First-principles data

| crystal | space group | case | method | remark | result | observed |
|---|---|---|---|---|---|---|
| LiZnAuSn | #216 | under 3 GPa pressure | r2SCAN | - | near-Fermi-level density of states (DOS, window half-width ≈ 0.2 eV) 0.205 states/eV per atom; avg. Fermi velocity v_F 11.34 10⁵ m/s | - |
| BaPbHf₂O₆ | #123 | - | LDA | - | a-axis length 4.084 Å; c lattice constant 8.164 Å; density 9.724 g cm⁻³; mean distance to the closest neighbouring atom 2.206 Å; minimum distance from Hf to its nearest neighbors 2.021 Å; longest center-to-vertex distance in the Hf coordination polyhedron 2.060 Å | - |
| SnO2 | P63mc | +3% biaxial strain in the (0001) plane | PBE+D3 | - | strain energy 20.40 meV/atom; ⟨σ_∥⟩ (tension positive) 7.963 GPa | - |
| Ni₃Pd₃Sn₂ | #25 | lattice fixed to that of Ni₃Cu₃Sn₂ | PBE | - | near-Fermi-level density of states (DOS, window half-width ≈ 0.2 eV) 0.533 states/eV per atom | - |
| Sr2MnNiO6 | P4/mmm | - | HSEsol | - | maximum local spin moment 2.717 μ_B | - |
| Hf₃Nb₂N₅ | #166 | - | r2SCAN | - | atomic volume 11.2 Å³/atom | - |
| GaB₃N₂As₂ | #25 | - | PBE0@PBE | - | calculated band gap E_g 1.57 eV | - |
| La₂YSc₃O₉ | #156 | - | PBEsol | - | electron effective mass 1.79 m0 | - |
| PbSrHf₂O₆ | #123 | lattice fixed to that of BaSrHf₂O₆ | r2SCAN | doubtful | electron effective mass 0.83 m0 | - |
| Hf₃CN₂ | #182 | +2.4% biaxial strain parallel to (0001), zero out-of-plane strain | PBEsol | - | near-Fermi-level density of states (DOS, window half-width ≈ 0.4 eV) 0.294 states/eV per atom; strain energy 27.30 meV/atom; ⟨σ_∥⟩ (tension positive) 15.03 GPa | - |
| pyrite-type PdSe₂ | - | - | PBEsol | - | atomic volume 19.4 Å³/atom | PdSe2 (Pbca): volume = 21.20 Å³/atom (diffraction) |
| ordered Ge₀.₂₅Si₀.₇₅ | #10 | (100)-plane biaxial strain: -2.4% | GFN1-xTB (tight binding) | - | atomic volume 21.8 Å³/atom | - |
| NbW₂Mo₃ | #12 | +1.6% biaxial strain parallel to (010), zero out-of-plane strain | r2SCAN | - | near-Fermi-level density of states (DOS, window half-width ≈ 0.2 eV) 0.440 states/eV per atom; strain energy 14.75 meV/atom; ⟨σ_∥⟩ (tension positive) 9.114 GPa | - |
| TaNbW₂O₈ | #6 | uniaxial strain ∥ [001]: +3%, transverse dimensions constant | r2SCAN | - | near-Fermi-level density of states (DOS, window half-width ≈ 0.4 eV) 0.361 states/eV per atom; tension-positive uniaxial stress 12.11 GPa | - |
| Cu₂CdSnO₄ | #12 | (001)-plane biaxial strain: -0.75% | r2SCAN | - | calculated E_g (direct) 0.759 eV | - |
| ordered Zr₀.₄Ti₀.₆N | #12 | - | PET-OMAD-S (machine-learned potential) | - | isotropic shear modulus μ (Hill approximation) 138.3 GPa; E_Hill 350.1 GPa; Poisson's ratio (Voigt–Reuss–Hill average) 0.266; isotropic aggregate V_P 8.251 km s⁻¹; isotropic aggregate V_S 4.659 km s⁻¹; θ_D from the mean sound velocity 708.5 K | - |